## La2GaAl2Si3 (space group #6)
PET-MAD-S 1.6 (machine-learned potential) results
bulk modulus: 62 GPa

## Pd8Au2Te (space group #12)
PET-MAD-S 1.6 (machine-learned potential) results
bulk modulus: 149 GPa

## MnFe4Ni5 (space group #83)
DFT-PBEsol results
bulk modulus: 180 GPa

## FrRuF6 (space group R-3m)
DFT-PBEsol results
bulk modulus: 12 GPa

## Y3TaO7 (space group C2221)
DFT-PBEsol results
bulk modulus: 146 GPa

## Mg2Cd2SeTe3 (space group #38)
DFT-PBEsol results
bulk modulus: 41 GPa

## chalcopyrite AgInSe2 (space group I-42d)
SOGGA results
bulk modulus: 56 GPa
experimental value: bulk modulus 42 GPa (chalcopyrite)

## MnAlB (space group #12)
DFT-PBEsol results
bulk modulus: 197 GPa

## Ag2Al2SO3 (space group C2)
DFT-r2SCAN results
bulk modulus: 92 GPa

## Sc10HfZrAg8 (space group #139)
PET-MAD-S 1.6 (machine-learned potential) results
bulk modulus: 74 GPa

## Co6Ga5Ge (space group Cmmm)
DFT-PBEsol results
bulk modulus: 198 GPa

## Fe2Ni (space group Cmcm)
PET-OMat-S (machine-learned potential) results
bulk modulus: 155 GPa
experimental value: Fe2Ni (alloy, Fm-3m): bulk modulus 101.6 GPa (298 K, adiabatic)